Task: estimate the r2SCAN+rVV10 result for BiAlTeCl4 in I-4.
Answer: pressure coefficient of the band gap dE_g/dP -11.7 meV/GPa, calculated change in band gap per unit volumetric strain 0.20 eV, calculated direct band gap deformation potential ∂Eg,dir/∂ln V 0.30 eV and bulk modulus of elasticity 17.1 GPa

Task: estimate the r²SCAN result for Ba3Mg2Cu2P4 in P-3m1, #164.
Answer: pressure coefficient of the band gap dE_g/dP -22.5 meV/GPa, calculated change in band gap per unit volumetric strain 1.33 eV, calculated direct band gap deformation potential ∂Eg,dir/∂ln V 0.34 eV and bulk modulus of elasticity 59.1 GPa

Task: estimate the r²SCAN result for AlAsO4 in Cmmm, #65.
Answer: pressure coefficient of the band gap dE_g/dP 36.3 meV/GPa, calculated change in band gap per unit volumetric strain -8.20 eV, calculated direct band gap deformation potential ∂Eg,dir/∂ln V -8.20 eV and bulk modulus of elasticity 226 GPa
Measurements on AlAsO4 (trigonal, P3121) find a bulk modulus of 36 GPa.

Task: estimate the r²SCAN result for SrRuIrO6 in P312, #149.
Answer: pressure coefficient of the band gap dE_g/dP -8.1 meV/GPa, calculated change in band gap per unit volumetric strain 0.70 eV, calculated direct band gap deformation potential ∂Eg,dir/∂ln V 0.42 eV, log-log slope of magnetic moment versus volume 0.40 and bulk modulus of elasticity 87.2 GPa

Task: estimate the r2SCAN+rVV10 result for C5H6AgN3O2 in Fdd2, #43.
Answer: pressure coefficient of the band gap dE_g/dP -124 meV/GPa, calculated change in band gap per unit volumetric strain 2.02 eV, calculated direct band gap deformation potential ∂Eg,dir/∂ln V 2.02 eV and bulk modulus of elasticity 16.3 GPa

Q: What does r²SCAN give for ordered Mg0.75Zn0.25O in Cmmm, #65?
A: The pressure coefficient of the band gap dE_g/dP is 44.0 meV/GPa, the calculated change in band gap per unit volumetric strain is -7.61 eV, the calculated direct band gap deformation potential ∂Eg,dir/∂ln V is -7.69 eV and the bulk modulus of elasticity is 173 GPa.

Task: estimate the r²SCAN result for Li4P4O8N4H4·4H2O in P-1.
Answer: pressure coefficient of the band gap dE_g/dP 118 meV/GPa, calculated change in band gap per unit volumetric strain -4.12 eV, calculated direct band gap deformation potential ∂Eg,dir/∂ln V -4.31 eV and bulk modulus of elasticity 34.8 GPa

Q: What does r2SCAN+rVV10 give for C12H12CoN4O4 in C2/c, #15?
A: The pressure coefficient of the band gap dE_g/dP is -27.9 meV/GPa, the calculated change in band gap per unit volumetric strain is 0.41 eV, the calculated direct band gap deformation potential ∂Eg,dir/∂ln V is 0.44 eV, the log-log slope of magnetic moment versus volume is -0.03 and the bulk modulus of elasticity is 14.8 GPa.

Q: What does r2SCAN+U give for GdCrO4 in I4122, #98?
A: The pressure coefficient of the band gap dE_g/dP is 1.8 meV/GPa, the calculated change in band gap per unit volumetric strain is -0.24 eV, the calculated direct band gap deformation potential ∂Eg,dir/∂ln V is 0.16 eV, the log-log slope of magnetic moment versus volume is 0.06 and the bulk modulus of elasticity is 129 GPa.

Q: What does r2SCAN+rVV10 give for AgInTe2 in P-4m2, #115?
A: The pressure coefficient of the band gap dE_g/dP is 50.8 meV/GPa, the calculated change in band gap per unit volumetric strain is -2.29 eV, the calculated direct band gap deformation potential ∂Eg,dir/∂ln V is -2.29 eV and the bulk modulus of elasticity is 45.1 GPa.
When AgInTe2 (I-42d) is measured, the bulk modulus is 34.01 GPa (powder).

Q: What does r²SCAN give for Ag2TiF6 in P42/mnm, #136?
A: The pressure coefficient of the band gap dE_g/dP is -79.5 meV/GPa, the calculated change in band gap per unit volumetric strain is 4.03 eV, the calculated direct band gap deformation potential ∂Eg,dir/∂ln V is 4.03 eV and the bulk modulus of elasticity is 50.8 GPa.

Q: What does r2SCAN+U give for K2Mn2O3 in P21/c, #14?
A: The pressure coefficient of the band gap dE_g/dP is 31.1 meV/GPa, the calculated change in band gap per unit volumetric strain is -2.06 eV, the calculated direct band gap deformation potential ∂Eg,dir/∂ln V is -2.56 eV, the log-log slope of magnetic moment versus volume is 0.11 and the bulk modulus of elasticity is 66.2 GPa.